First-principles data

crystal  symmetry  case  theory  remark  result  lab value
Ni2YGe2  I4/mmm, no. 139  no spin  GGA-PBE  -  formation energy per atom -0.70 eV atom⁻¹  -
Fe4Br2Cl13  P-1, no. 2  -  r2SCAN+rVV10  -  formation energy per atom -0.92 eV atom⁻¹  -
VTlF6  R-3, no. 148  -  an optimally tuned hybrid (PBE-based)  -  optimally tuned short-range exact-exchange fraction 54.5 %; spread Ω of the Wannier function used in the optimal tuning 6.23 Å²  -
Ba7Mn2O9  P-1  -  r2SCAN+U  -  mean atomic volume 19.2 A^3/atom  -
VSbO4  I41md  -  r2SCAN+U  -  formation energy per atom -2.09 eV atom⁻¹  -
cobalt dioxide  Pa-3, no. 205  double counting: following, kelvin: 600  PBEsol+DMFT at 600 K  -  magnetic-ion contribution to the states at the poorer edge of the DMFT gap (0 if there is no gap or a wide band sets it) 54 %; average long-lived magnetic moment of the Co atoms from DMFT 2.9 μ_B  -
rubidium hexaiodopalladate  Fm-3m, no. 225  -  HSEsol  -  magnetic moment per atom 0.00 μB per atom  -
inverse trirutile Mn2TeO6  P4_2/mnm, no. 136  -  r2SCAN+U  -  mean atomic volume 11.0 A^3/atom  -
VOF  P213  -  GGA-PBE  -  largest atomic magnetic moment 1.56 μ_B; magnetic polarization J 0.77 T; spin polarization ratio at the Fermi energy (absolute value) 100 %; energy by which FM order is favored over the best competing order 105 meV per magnetic atom  -
CeFe5Rh10  I4/mmm  -  r²SCAN  -  theoretical band gap Eg 0.00 eV  -
Cs2MnFeO4  I-4  -  r2SCAN+U  -  largest atomic magnetic moment 3.70 μ_B; magnetic polarization J 0.08 T; energy by which FM order is favored over the best competing order -137 meV per magnetic atom  -
Sm4Fe3TiO12  P-1  -  HSE  4f levels left out  theoretical minimum direct band gap 1.78 eV  -
zirconium nitride chloride  R-3m, no. 166  -  HSE  -  formation energy per atom -2.00 eV atom⁻¹  -
tin monoxide  I4_1/a, no. 88  -  GGA-PBE  -  mean atomic volume 22.1 A^3/atom  SnO (P4/nmm): volume 18.13 Å³/atom (296 K, diffraction)
Mn3S16  P1, no. 1  -  GGA-PBE  -  magnetic moment per atom 0.00 μB per atom  -
Tl3Y  P6_3/mmc, no. 194  -  r²SCAN  -  formation energy per atom -0.24 eV atom⁻¹  -
Mn2TiVO6  P1  -  r2SCAN+U  -  magnetic moment per atom 0.00 μB per atom  -
NiLiF3  P1, no. 1  transition: Curie  PBE force theorem  -  paramagnetic Curie temperature θp (force theorem) -131 K  -
MnBaAs2  Imm2, no. 44  -  r²SCAN  -  theoretical band gap Eg 0.06 eV  -
NbTi2Br6  P-1, no. 2  no spin  r2SCAN+D4  -  formation energy per atom -1.22 eV atom⁻¹  -
AlInO3  R3m, no. 160  -  r²SCAN  -  magnetic moment per atom 0.00 μB per atom  -
LaPdO3  Pnma  -  r²SCAN  -  relative contribution of oxygen p orbitals to the density of states at the Fermi energy 37 %  -
silicon  I-42d, no. 122  no spin  GGA-PBE  -  formation energy per atom 0.21 eV atom⁻¹  -
chromium(II) fluoride  Pbca, no. 61  -  r2SCAN+U+rVV10  -  largest atomic magnetic moment 3.12 μ_B; magnetic polarization J 1.29 T; energy by which FM order is favored over the best competing order 3 meV per magnetic atom  CrF2 (distorted rutile, P21/c): ordered moment 3.96 μB (for Cr)